Formula & Symmetry & Case & Theory & Calculated energy band gap [eV] & experimental value \\
\hline
Ga5AlP4As2 & Cm & - & HSE06 & 2.14 & - \\
SrGa2Al & Pnma & - & r2SCAN & 0.00 & - \\
palmierite-type Sr3V2O8 & - & - & LAK & 4.23 & optical gap 3.75 eV (powder, diffuse reflectance edge) \\
SrAuAs & I41md & (110) surface, 4.6 Å film & r2SCAN & 0.20 & - \\
TlInCl6 & C2 & - & DD-r2SCANH & 5.01 & - \\
Mo2CoNiSi2 & R3m & (11-20) surface, 7.7 Å film & HSE12s & 0.00 & - \\
InSiTe3 & P-31m & sheet, 2 layers & HSE06+D3 & 1.28 & - \\
Sc3RhCu2 & P-3m1 & - & r2SCAN & 0.00 & - \\